First-principles data

r²SCAN+D3(BJ) run on Ag2C2N2OS (space group Pm, No. 6) finished: bulk modulus = 20 GPa
HSE03 run on Mo2S8TaV (space group P3m1, No. 156), neutral S vacancy (site 6 of 8), 36-atom cell finished: largest spin moment on one atom = 1.126 μB
r²SCAN run on Mo3S2Se4 (space group Cm, No. 8), sheet, 2 layers finished: mean electron effective mass = 0.50 m_e
r²SCAN+D4 run on CaMg2Al2N4 (space group Cm), O substituting for N (site 3 of 4), 5% O finished: calculated widest gap near the Fermi level = 2.568 eV, calculated gap between filled and empty levels = 0.000 eV
GGA-PBEsol run on MoCo3Al2 (space group P4/mmm), (110) surface, 7.7 Å film finished: density of states within about 0.2 eV of the Fermi level = 0.884 states/eV per atom
HISS run on Al3As2P (space group C2, No. 5), (100) surface plane, 5.9 Å film finished: calculated band gap = 1.1 eV
r²SCAN run on Ba2LuWO6 (space group Fm-3m), Sr substituting for Lu, 1 in 4 finished: density of states within about 0.4 eV of the Fermi level = 0.300 states/eV per atom
GGA-PBEsol run on Co2CuNi (space group R3m, No. 160) finished: volume = 11 Å³/atom
HSE run on BaGa2Ge2 (space group I4/mmm, No. 139), (100) surface plane, 13.4 Å film (remark: doubtful: it includes the strain energy of another functional's geometry) finished: surface energy = 0.5 J/m2
DFT-LDA run on ordered MgTe0.5S0.5 (space group Cm, No. 8) finished: mean electron effective mass = 0.23 m_e
GGA-PBEsol run on AuGa2 (space group I4/mmm, No. 139), Zn at the Ga position, under -1% of biaxial strain in the (001) plane, 1 in 16 finished: density of states within about 0.4 eV of the Fermi level = 0.304 states/eV per atom
vdW-DF-cx run on S3Sr, (100) film, about 13 Å thick finished: ionization energy = 5.4 eV
r²SCAN+SOC run on CaTiIr2Ge (space group I-4m2) finished: density of states within about 0.4 eV of the Fermi level = 0.618 states/eV per atom
HSE run on Ir4Cu (space group I4/m) finished: calculated band gap = 0.0 eV
HSE run on TeO2 (space group Fdd2) finished: calculated smallest direct gap = 5.270 eV; vs experiment: TeO2 (alpha-TeO2 (paratellurite), P41212): smallest direct gap = 3.79 eV (powder, diffuse reflectance spectroscopy)
r²SCAN+rVV10 run on AlFe2Zn (space group I-4m2, No. 119), (100) surface plane, 3.6 Å film finished: net magnetic moment = 1.2 μB/atom